DFT results

| Crystal | Space group | System | Method | Remark | Result | experiment |
|---|---|---|---|---|---|---|
| Be2Zn3CdSe2Te4 | C2 | +1% uniaxial strain along [100] | HSE06 | - | calculated smallest direct gap 2.154 eV; energy relative to the unstrained cell 0.410 meV/atom; uniaxial stress, positive in tension 0.519 GPa | - |
| Nb2GaAl3 | R-3m | - | BEEF-vdW | - | density of states within about 0.2 eV of the Fermi level 0.595 states/eV per atom | - |
| HfNb5 | Cmmm | at the lattice parameters of TaNb5 | PBEsol | without LO-TO splitting | highest zone-center phonon frequency 193 cm-1 | - |
| RhAl3 | P4/nmm | - | r²SCAN | - | calculated band gap 0.00 eV | - |
| BaSrFe2C6 | Fm-3m | - | PBEsol+SOC | - | density of states within about 0.2 eV of the Fermi level 0.868 states/eV per atom; largest spin moment on one atom 0.934 μB; largest orbital moment on one atom, in size 0.003 μB | - |
| CuInSSe | I212121 | -2.25% uniaxial deformation along [001] | WC | - | volume 22.3 Å³/atom | - |
| PtAl | P4/nmm | - | r2SCAN+SOC | - | volume 14.7 Å³/atom | - |
| TlSiP | R3m | - | r²SCAN | without LO-TO splitting | highest zone-center phonon frequency 466 cm-1 | - |
| Y3C2 | P-3m1 | - | rev-vdW-DF2 | - | formation energy -0.40 eV/atom | - |
| SrNiSeO6 | P312 | at p = 6 GPa | r²SCAN | - | static dielectric constant 9.8 | - |
| SrHg3Ga | I4mm | +1.5% uniaxial deformation along [100] | r²SCAN | - | volume 25.6 Å³/atom | - |
| Al3B2As5 | Imm2 | - | PET-MAD-S 1.6+D3(BJ) (machine-learned potential) | without LO-TO splitting | highest zone-center phonon frequency 605 cm-1 | - |
| Sr2Ca2Bi2S | I4/mmm | -4.5% uniaxial deformation along [001] | HSE06 | - | calculated band gap 0.96 eV | - |
| MgZnO2 | I41/amd | -1.6% uniaxial deformation along [001] | HSE12s | - | calculated band gap 4.32 eV | MgZnO2 (alloy, P63mc): band gap = 4.5 eV (film) |
| In5Sb3Se3 | Pmm2 | - | vdW-DF-cx | doubtful: it includes the strain energy of another functional's geometry | formation energy -0.18 eV/atom | - |
| Cd2ZnTe3 | P3m1 | +1% equibiaxial strain in (0001) | HSE06 | - | strain normal to the (0001) plane -0.698 % | - |
| Ni3NCl2I | Pm | - | AM05 | - | density of states within about 0.2 eV of the Fermi level 0.559 states/eV per atom; spin polarisation near the Fermi level -11.56 %; largest spin moment on one atom 0.763 μB | - |
| LiBaZnF6 | P312 | - | PBEsol | - | elastic constant C44 29.54 GPa; Poisson's ratio (Hill average) 0.342; longitudinal speed of sound in a polycrystal 4.271 km/s; transverse speed of sound in a polycrystal 2.094 km/s; elastic Debye temperature 287.4 K | - |
| La2Co2Al | Immm | - | r2SCAN+rVV10 | - | density of states within about 0.2 eV of the Fermi level 0.751 states/eV per atom | - |
| Re5Ga | Cmmm | - | PBEsol | - | lowest optical phonon at the zone centre (negative if imaginary) 76.22 cm⁻¹ | - |
| Ca2NiPt3 | R-3m | - | SCAN+rVV10 | - | volume 17.0 Å³/atom | - |
| PdAuIn2 | P-3m1 | +1.5% biaxial strain in the (0001) plane | PBEsol | without LO-TO splitting | highest zone-center phonon frequency 203 cm-1 | - |
| Zr3TiO8 | P-43m | +0.8% biaxial strain in the (001) plane | rigid-ion Morse (force field) | - | energy relative to the unstrained cell 2.477 meV/atom; mean in-plane stress, positive in tension 4.405 GPa | - |
| TiTaO4 | I41md | - | OFR2 | - | net magnetic moment 0.17 μB/atom | - |
| B1 vanadium(IV) carbide | - | - | MS-B86bl | - | calculated band gap 0.00 eV | band gap = 0 eV (NaCl type, a metal, no gap) |
| Ge4AsP3 | I4mm | at p = 3 GPa | r²SCAN | - | volume 17.8 Å³/atom | - |
| Pd2CuAl3 | P-3m1 | - | vdW-DF | - | volume 14.9 Å³/atom | - |
| Sn2SiS2Se4 | P3m1 | at p = 3 GPa | HSE06+D3 | without LO-TO splitting | highest zone-center phonon frequency 477 cm-1 | - |
| Mg2HgZn2Se5 | R3m | +2% uniaxial deformation along [11-20] | HSE06 | - | volume 25.8 Å³/atom | - |
| YSc2InN | P4/mmm | - | r²SCAN | - | volume 19.3 Å³/atom | - |
| Zr3AgZn2 | P4/mmm | - | LDA | doubtful: it relaxed to a cell whose proportions differ from the given one's by over 8% | density of states within about 0.2 eV of the Fermi level 0.919 states/eV per atom | - |
| ZrTiGe2O8 | C222 | - | PBEsol | - | volume 11.7 Å³/atom | - |